Simulation summary

cubic Ag5 Zr1 (No. 216) was studied in EAM (force field), where its G_VRH equals 36.72 GPa, its Hill-averaged Young's modulus equals 98.82 GPa, its C11 equals 145.1 GPa, its C12 equals 87.66 GPa, its C44 equals 43.29 GPa and its Poisson's ratio ν_H in the Hill approximation equals 0.346. Within PET-OMat-S (machine-learned potential), orthorhombic Bi2 Ge1 Se1 Te3 (No. 44) is found to have an enthalpy of formation of -0.1 eV/atom. Within GGA-PBE, rhombohedral Br1 Cl1 Cs1 Li1 (No. 160) (at a pressure of 1 GPa) is found to have an average volume per atom of 29 Å³ per atom. rhombohedral Ca1 S2 Sn1 (No. 166) was studied in SevenNet-0 (machine-learned potential), where its lowest ω_opt(Γ) (< 0 if imaginary) equals -58.88 cm⁻¹. Within PBEsol+D3, trigonal ordered CdS0.75Te0.25 (No. 156) is found to have a C44 of 9.95 GPa, a Poisson's ratio ν_H in the Hill approximation of 0.409, a longitudinal sound speed in the polycrystalline material of 3.928 km/s, a v_t (polycrystal) of 1.543 km/s and a Debye temperature from elastic constants of 176.1 K. monoclinic Ba1 Cd4 Si4 Sr1 (No. 8) ((001) in-plane biaxial strain of +2%) was studied in GGA-PBEsol, where its first-shell Si bond distance (max.) equals 2.809 Å and its ε_⊥ (normal to the (001) plane) equals -1.117 %. Pr2MgSnO6 (P4/mmm) (at 10 GPa) was studied in GGA-PBEsol, where its net spin moment equals 0.4 μ_B/atom. monoclinic Ge1 Mg2 O6 Sn1 (No. 9) was studied in MACE-MPA-0 (machine-learned potential), where its average volume per atom equals 13 Å³ per atom. rhombohedral ordered Mg0.4Zn0.6O (No. 160) ((0001) in-plane biaxial strain of +0.8%) was studied in rigid-ion Morse (force field), where its average volume per atom equals 12 Å³ per atom. Within GGA-PBE, a 2D slab of Ca1 O4 Sn3 is found to have a calculated E_g^dir of 1.855 eV. In experiments on unstrained Fe3O4 (inverse spinel, Fd-3m), the saturation moment per atom is 0.586 μB (low temperature). Within GGA-PBE, cubic Fe3O4 (+2.4% strain along [111], no Poisson relaxation) (remark: not the ground state) is found to have a net spin moment of 2.0 μ_B/atom. Experimentally, Rb2SnCl6 (Fm-3m) has a volume of 28.94 Å³/atom (diffraction). vacancy-ordered double perovskite Rb2SnCl6 was studied in optB88-vdW, where its average volume per atom equals 29 Å³ per atom.